Calculated properties

CHGNet 0.3.0 (machine-learned potential) run on wolframite InNbO4, external pressure of 8 GPa (remark: without LO-TO splitting) finished: highest zone-center phonon = 744 cm⁻¹; vs measured: InNbO4 (P2/c) at ambient pressure: highest zone-centre phonon 817 cm⁻¹ (powder, Raman spectroscopy)